Calculated properties

Q: What does r²SCAN give for orthorhombic YCuS2 (space group Pnma)?
A: The atomic volume is 21 Å³/atom.
In experiments on it, the volume is 21.06 Å³/atom (diffraction).